Computed values

CsRbAgSb (P2_1/m) was studied in rSCAN, where its orientationally averaged effective hole mass (harmonic average) equals 1.974 m_e.

Y3Ru2In (P4/mmm) was studied in r2SCAN meta-GGA, where its N(E) within ~0.2 eV of EF equals 0.505 states/eV per atom.

Hf2Pt2GaBi (P-4m2) was studied in vdW-DF3-opt1, where its C13 equals 112.4 GPa, its C33 equals 205.7 GPa, its C44 equals 61.33 GPa, its Poisson's ratio νH in the Hill approximation equals 0.328, its polycrystalline longitudinal sound velocity equals 3.992 km/s and its polycrystalline transverse sound velocity equals 2.020 km/s.

CoNi3Ag4 (R3m) was studied in EAM (force field), where its VRH shear modulus G equals 40.95 GPa, its E_VRH equals 111.0 GPa, its C11 equals 193.4 GPa, its C12 equals 98.55 GPa, its C13 equals 89.35 GPa and its C33 equals 215.3 GPa.

Within r2SCAN meta-GGA, PbHg3STe3 (R3m) is found to have a formation energy of -0.2 eV/atom.

Ta2WSi2C5 (P3m1) was studied in PET-OMat-S (machine-learned potential) (remark: without LO-TO splitting), where its maximum zone-center phonon frequency (no LO-TO splitting) equals 764 1/cm.

Ca2AgSbS4 (Cmmm) was studied in MACE-MPA-0 (machine-learned potential), where its mean atomic volume equals 23 A^3/atom.

Within DFT (PBEsol), VTaSiC3 (P3m1) (+1% [1-100] uniaxial strain) is found to have a mean atomic volume of 12 A^3/atom.

Within r2SCAN meta-GGA, HfV3Co4Si4 (Pm) is found to have a unit cell dimension a of 6.041 Å, a lattice parameter b of 3.594 Å, a lattice constant c of 6.842 Å, a crystallographic density Dx of 7.595 g/cm3, a ⟨dNN⟩ of 2.336 Å and a conventional unit cell angle β of 90.69 deg.

AlGa2N2P (Imm2) was studied in SevenNet-l3i5 (machine-learned potential), where its mean atomic volume equals 14 A^3/atom.

Within MS0, MoN (Pnma) is found to have a mean atomic volume of 10 A^3/atom. In experiments on MoN (P63mc), the volume is 10.01 Å³/atom (diffraction).

Within DFT (PBEsol), BaSr4Ca4 (I4/mmm) is found to have a C33 of 18.04 GPa, a C44 of 13.50 GPa, a Poisson's ratio νH in the Hill approximation of 0.276, a polycrystalline longitudinal sound velocity of 3.079 km/s, a polycrystalline transverse sound velocity of 1.712 km/s and a ΘD (elastic) of 156.9 K.

Within r2SCAN meta-GGA, OsIn3 (P4_2/mnm) is found to have a mean atomic volume of 23 A^3/atom.

Within r2SCAN meta-GGA, AgHg2AlS4 (I-42m) is found to have a mean atomic volume of 24 A^3/atom.

Within r2SCAN-L, ZrCrSi4C6 (Pmm2) (-1% [001] uniaxial strain) is found to have a net spin moment of 0.2 Bohr magnetons per atom.

Within HSE06 hybrid DFT, pyrite-type GeN2 is found to have a theoretical bandgap of 4.0 eV.

Within DFT (PBEsol), Cd3STe2 (Imm2) (-3% biaxial strain parallel to (001)) is found to have a strain energy of 8.256 meV per atom and an average in-plane normal stress (+ tensile, − compressive) of -1.428 GPa.

Within PET-OMat-S (machine-learned potential), rock-salt TlCl ((110)-plane biaxial strain: +2%, cell clamped out of plane) is found to have a lowest Γ-point phonon frequency excluding acoustic modes (imaginary reported as negative) of 42.27 1/cm.

Ba2SrY3Ag3Sn3 (Imm2) was studied in HSE12, where its N(E) within ~0.4 eV of EF equals 0.414 states/eV per atom.

Co2PdFe2 (C2/m) was studied in DFT (PBEsol), where its crystallographic density Dx equals 9.496 g/cm3, its ⟨dNN⟩ equals 2.423 Å, its unit cell dimension a equals 9.189 Å, its lattice parameter b equals 2.783 Å, its lattice constant c equals 6.469 Å and its conventional unit cell angle β equals 134.7 deg.

Within DFT (PBEsol), LiAg2 (Fd-3m) is found to have a theoretical bandgap of 0.0 eV.

Within r2SCAN+rVV10, monoclinic benzene (C6H6) (P = 1 GPa) is found to have a CBM effective mass of 1.28 m_e.

Within r2SCAN meta-GGA, TiNi6Bi (P4/mmm) is found to have a crystallographic density Dx of 10.10 g/cm3, a ⟨dNN⟩ of 2.534 Å, a unit cell dimension a of 3.693 Å, a lattice constant c of 7.342 Å and an average Bi-site bond length (12 nearest neighbors) of 2.672 Å.

TiMoCo (Imm2) was studied in r2SCAN meta-GGA, where its lowest Γ-point phonon frequency excluding acoustic modes (imaginary reported as negative) equals 157.1 1/cm.

Within HSE06 hybrid DFT, Mg3Ru2In2 (R-3m) is found to have a theoretical bandgap of 0.0 eV.

Pt5CuP (P4/mmm) (-1.2% [100] uniaxial strain) was studied in PET-MAD-S 1.6 (machine-learned potential), where its strain energy equals 1.040 meV per atom and its σ (uniaxial, tension positive) equals -1.899 GPa.

ZrCd2Sb (I-4m2) (keeping the ZrZn2Sb lattice) was studied in DFT (PBEsol), where its ⟨dNN⟩ equals 2.811 Å and its average Cd-site bond length (12 nearest neighbors) equals 2.960 Å.

FeGe2F6 (P-1) ((001)-plane biaxial strain: -3%, cell clamped out of plane) was studied in r2SCAN+rVV10, where its net spin moment equals 0.4 Bohr magnetons per atom.

C40 TiSi2 (P6_222) (+1% biaxial strain parallel to (10-10)) was studied in MS-B86bl, where its N(E) within ~0.2 eV of EF equals 0.387 states/eV per atom.

SnB2ZrO6 (R-3) was studied in r2SCAN0, where its theoretical bandgap equals 5.6 eV.

Within MACE-MPA-0 (machine-learned potential), Zr3TiO (Pm-3m) is found to have a polycrystalline longitudinal sound velocity of 5.432 km/s, a polycrystalline transverse sound velocity of 2.700 km/s and a ΘD (elastic) of 344.9 K.

Within BLYP+D3, CClN (I4mm) (P = 3 GPa) is found to have a CBM effective mass of 1.14 m_e.